First-principles data

## Na2CdSnS4 (No. 82), shear strain of +3.38% between the [110] and [001] directions
PBEsol results
remark: without LO-TO splitting
highest-frequency Γ mode without LO–TO splitting: 344 cm⁻¹

## K2InH5 (P4/mmm)
PBEsol results
remark: without LO-TO splitting
highest-frequency Γ mode without LO–TO splitting: 1419 cm⁻¹

## H3OI (No. 160), cell parameters taken from H3OBr
HSE06+D3 results
remark: without LO-TO splitting
highest-frequency Γ mode without LO–TO splitting: 3044 cm⁻¹

## Zr2S3Te (No. 156)
rVV10 results
remark: without LO-TO splitting
highest-frequency Γ mode without LO–TO splitting: 314 cm⁻¹

## LaNiGe2 (No. 166)
HSE12s results
remark: without LO-TO splitting
highest-frequency Γ mode without LO–TO splitting: 227 cm⁻¹

## Cu3TaS3Se (No. 160)
PBEsol results
remark: without LO-TO splitting
highest-frequency Γ mode without LO–TO splitting: 412 cm⁻¹

## Sc3ZnAl2 (P4/mmm), +1.5% biaxial strain in the (110) plane
PBEsol results
remark: without LO-TO splitting
highest-frequency Γ mode without LO–TO splitting: 277 cm⁻¹

## Pd2AgAs (No. 225)
HSE06 results
remark: without LO-TO splitting
highest-frequency Γ mode without LO–TO splitting: 173 cm⁻¹

## Cu2MgGeSe4 (No. 121)
PBEsol results
remark: without LO-TO splitting
highest-frequency Γ mode without LO–TO splitting: 285 cm⁻¹

## Mg2Ir2P (P4/mbm)
PET-OMat-S (machine-learned potential) results
remark: without LO-TO splitting
highest-frequency Γ mode without LO–TO splitting: 399 cm⁻¹

## monoclinic Y2O3, uniaxially strained by +1.5% along [100]
SevenNet-0+D3(BJ) (machine-learned potential) results
remark: without LO-TO splitting
highest-frequency Γ mode without LO–TO splitting: 592 cm⁻¹
lab value: unstrained Y2O3 (Ia-3): highest zone-centre phonon 592 cm⁻¹ (powder, Raman)

## ZnMoO4 (No. 13), uniaxially strained by +1.5% along [001]
r2SCAN results
remark: without LO-TO splitting
highest-frequency Γ mode without LO–TO splitting: 878 cm⁻¹
lab value: unstrained ZnMoO4 (P2/c): highest zone-centre phonon 878 cm⁻¹ (powder, FT-Raman)